formula, space group, case, theory, remark, result, observed
NaLaHfO4, P4/nmm, -, GW (G0W0 from r²SCAN), -, calculated band gap 5.42 eV, -
CaCu2Ga3, P6/mmm, -, DFT-PBEsol, -, lattice constant a 5.317 Å; lattice constant c 4.011 Å; density 6.364 g/cm³; mean distance to the nearest neighbour 2.616 Å, -
TiV3O6, R3, -, DFT-r2SCAN, -, lowest optical phonon at the zone centre (negative if imaginary) 204.2 cm⁻¹, -
AlGaO₃, R3c, -, DFT-HSE06, -, volume 9.0 Å³/atom, -
ordered In₀.₂₅Ga₀.₅Al₀.₂₅As, R3m, on the lattice of InGa2AlP4, r²SCAN+D3(BJ)-ATM, doubtful, mean electronic relative permittivity 9.843; long-wavelength refractive index (mean over directions) 3.137, -
GaZnNi, P4₂/mmc, -, DFT-PBEsol, -, formation energy -0.29 eV/atom, -
GaCuRhIr, F-43m, -, DFT-HSE06, -, elastic constant C44 128.4 GPa; Poisson's ratio (Hill average) 0.315; longitudinal speed of sound in a polycrystal 5.166 km/s; transverse speed of sound in a polycrystal 2.682 km/s; elastic Debye temperature 378.2 K, -
Zn₂MgSSe₂, I-4m2, +1% biaxial strain in the (100) plane, HSE06+BSE, -, refractive index at 589 nm with excitons 2.663, -
Ti₂ZrSi₆, C222, -, r²SCAN+rVV10, -, formation energy -0.51 eV/atom, -
hcp Hf, P63/mmc, +1% biaxial strain in the (10-10) plane, DFT-HSE06, -, volume 23.1 Å³/atom, unstrained Hf (P63/mmc): volume = 22.38 Å³/atom (diffraction)
ordered Zn₀.₈Cd₀.₂S₀.₆Te₀.₄, P1, -, DFT-PBEsol, -, bulk modulus 62 GPa, -
AlGaMgSeSTe₂, P1, +1% biaxial strain in the (010) plane, r²SCAN+D4, -, calculated band gap 2.25 eV, -
AuAgBa₂O₄, C2/m, +2.25% shear strain between [100] and [001], DFT-PBEsol, -, lowest optical phonon at the zone centre (negative if imaginary) 41.57 cm⁻¹, -
LuSb₂O₄Cl, P4/mmm, -, DFT-r2SCAN, -, formation energy -2.19 eV/atom, -
AgSn2Sb, R3m, -, PET-OMAD-S (machine-learned potential), -, formation energy 0.08 eV/atom, -
GaAl2P2Sb, I-4m2, at 4 GPa, PET-MAD-S 1.6 (machine-learned potential), -, volume 22.0 Å³/atom, -